[BEEF-vdW] orthorhombic Sr2Pd3O5 in Cmmm: density of states within about 0.2 eV of the Fermi energy = 0.714 states/eV per atom
[r²SCAN] tetragonal TaTiPd2Cu2Al2 in P-4m2: density of states within about 0.2 eV of the Fermi energy = 0.263 states/eV per atom
[r2SCAN+rVV10] SrMg2Ag4 in I4/mmm (remark: doubtful): density of states within about 0.2 eV of the Fermi energy = 0.325 states/eV per atom
[rSCAN] Sn2Si3C3 in Pm: density of states within about 0.2 eV of the Fermi energy = 0.176 states/eV per atom
[DFT-LDA] tetragonal NbRh3Ga2 in P4/mmm, in the VRh3Ga2 lattice: density of states within about 0.2 eV of the Fermi energy = 0.317 states/eV per atom
[PBEsol+SOC] LiPr2O3H in Immm: density of states within about 0.2 eV of the Fermi energy = 2.048 states/eV per atom, maximum local spin moment = 1.828 Bohr magnetons, maximum on-site orbital magnetic moment (absolute value) = 1.666 Bohr magnetons
[PBEsol+SOC] NaDyS2 in R-3m: density of states within about 0.2 eV of the Fermi energy = 1.426 states/eV per atom, maximum local spin moment = 4.681 Bohr magnetons, maximum on-site orbital magnetic moment (absolute value) = 2.594 Bohr magnetons
[GGA-PBEsol] tetragonal Ru2Si3 in I4/mmm: density of states within about 0.2 eV of the Fermi energy = 0.776 states/eV per atom, spin polarization near the Fermi level = -12.42 %, maximum local spin moment = 0.264 Bohr magnetons, isotropically averaged Drude plasma energy = 4.485 eV, intraband plasma frequency ω_p (E ∥ ab) = 4.446 eV, intraband plasma energy for polarisation parallel to the c axis = 4.562 eV
[optB88-vdW] rhombohedral ScNbP2 in R3m: density of states within about 0.2 eV of the Fermi energy = 0.087 states/eV per atom
[HSE] hexagonal Ti6ZnTe2 in P-62m (remark: doubtful: the average over energy may be far from the value at the Fermi level itself, and can even change the other way): density of states within about 0.2 eV of the Fermi energy = 0.391 states/eV per atom
[MN15-L] cubic MoCu3 in Pm-3m (remark: not the ground state): density of states within about 0.2 eV of the Fermi energy = 1.974 states/eV per atom, avg. Fermi velocity v_F = 1.902 10⁵ m/s, maximum local spin moment = 0.001 Bohr magnetons
[HSE] monoclinic Al2BiSbTe4 in P2/m, P = 2 GPa: density of states within about 0.2 eV of the Fermi energy = 0.363 states/eV per atom
[r2SCAN-L] TiCoPtAl in I-4m2 (remark: doubtful: the average over energy may be far from the value at the Fermi level itself, and can even change the other way): density of states within about 0.2 eV of the Fermi energy = 0.429 states/eV per atom
[revTPSS] trigonal MgYIr2Ga2 in P-3m1: density of states within about 0.2 eV of the Fermi energy = 0.282 states/eV per atom
[GGA-PBEsol] trigonal Rh2In2Sn in P-3m1, +3% (0001) biaxial strain, out-of-plane dimension fixed: density of states within about 0.2 eV of the Fermi energy = 0.511 states/eV per atom, E(ε) − E(0) = 30.37 meV per atom, average in-plane stress (tensile positive) = 7.867 GPa
[DFT-LDA] tetragonal IrPt2Zn in P4/mmm: density of states within about 0.2 eV of the Fermi energy = 0.755 states/eV per atom, avg. Fermi velocity v_F = 4.548 10⁵ m/s
[GGA-PBEsol] tetragonal Au4SnSb in P4/mmm: density of states within about 0.2 eV of the Fermi energy = 0.304 states/eV per atom
[DFT-LDA] ZrTi3Ge2 in I4mm: density of states within about 0.2 eV of the Fermi energy = 0.987 states/eV per atom
[r²SCAN] orthorhombic TiCoMo in Imma: density of states within about 0.2 eV of the Fermi energy = 1.216 states/eV per atom
[r²SCAN] Sn3Pb5 in P-43m: density of states within about 0.2 eV of the Fermi energy = 0.163 states/eV per atom
[AM05] α-ThSi2-type LaSi2: density of states within about 0.2 eV of the Fermi energy = 0.459 states/eV per atom
[r2SCAN-L] orthorhombic CrNi2 in Immm, in the MoNi2 lattice: density of states within about 0.2 eV of the Fermi energy = 1.132 states/eV per atom, avg. Fermi velocity v_F = 2.397 10⁵ m/s
[WC] orthorhombic MoTaW4 in Cmmm: density of states within about 0.2 eV of the Fermi energy = 0.404 states/eV per atom
[r²SCAN] tetragonal Ti4CoCu3 in P4mm: density of states within about 0.2 eV of the Fermi energy = 0.758 states/eV per atom
[optPBE-vdW] NiCu2 in I4/mmm, -0.8% uniaxial strain along [110]: density of states within about 0.2 eV of the Fermi energy = 0.679 states/eV per atom, avg. Fermi velocity v_F = 4.414 10⁵ m/s, E(ε) − E(0) = 0.194 meV per atom, uniaxial stress (+ tensile, − compressive) = -0.669 GPa
[HSE] tetragonal Ba2Ag in I4/mcm, in the Ca2Ag lattice: density of states within about 0.2 eV of the Fermi energy = 0.803 states/eV per atom
[GGA-PBEsol] D022-Mn3Ga, +1% uniaxial deformation along [001]: density of states within about 0.2 eV of the Fermi energy = 0.858 states/eV per atom, avg. Fermi velocity v_F = 2.814 10⁵ m/s, spin polarization near the Fermi level = -49.02 %, maximum local spin moment = 2.556 Bohr magnetons, E(ε) − E(0) = 0.327 meV per atom, uniaxial stress (+ tensile, − compressive) = 1.122 GPa; vs measured: unstrained Mn3Ga (I4/mmm): ordered moment 3 μB (powder, for Mn, neutron diffraction)
[HSE] trigonal Cr7Al2 in P-3m1: density of states within about 0.2 eV of the Fermi energy = 0.402 states/eV per atom
[DFT-LDA] cubic RuIr7 in Fm-3m (remark: doubtful): density of states within about 0.2 eV of the Fermi energy = 0.947 states/eV per atom
[vdW-DF3-opt2] orthorhombic Hf4CN3 in Cmmm: density of states within about 0.2 eV of the Fermi energy = 0.271 states/eV per atom
[GGA-PBEsol] monoclinic Ca3Cd2Sb4 in C2/m: density of states within about 0.2 eV of the Fermi energy = 0.222 states/eV per atom
[r²SCAN] tetragonal Zn2ZrTi in P4mm, in the Mg2ZrTi lattice: density of states within about 0.2 eV of the Fermi energy = 0.712 states/eV per atom, avg. Fermi velocity v_F = 3.815 10⁵ m/s, isotropically averaged Drude plasma energy = 4.449 eV, intraband plasma frequency ω_p (E ∥ ab) = 4.776 eV, intraband plasma energy for polarisation parallel to the c axis = 3.708 eV, orientationally averaged ρλ figure of merit = 13.89 10⁻¹⁶ Ω m²